{"compound": "Nb5Sr2O9", "space_group": "P4/mmm", "method": "DFT-r2SCAN", "magnetization M [Bohr magnetons per atom]": 0.00}
{"compound": "ZnPd3", "space_group": "I4/mmm", "method": "DFT-r2SCAN", "atomic volume [Å3/atom]": 14.5}
{"compound": "WLa6O12", "space_group": "R-3", "method": "derived from AMSET without the carriers' screening of phonons (r²SCAN's bands fitted to HSE06's, with spin-orbit coupling), and from the phonons' Boltzmann equation (r²SCAN)", "n-type zT_max at 900 K with κ_lat extrapolated from 300 K": 0.0127}
{"compound": "zirconium carbosulfide MAX phase", "lab value": "volume 15.12 Å³/atom (diffraction)", "method": "DFT-r2SCAN", "atomic volume [Å3/atom]": 15.5}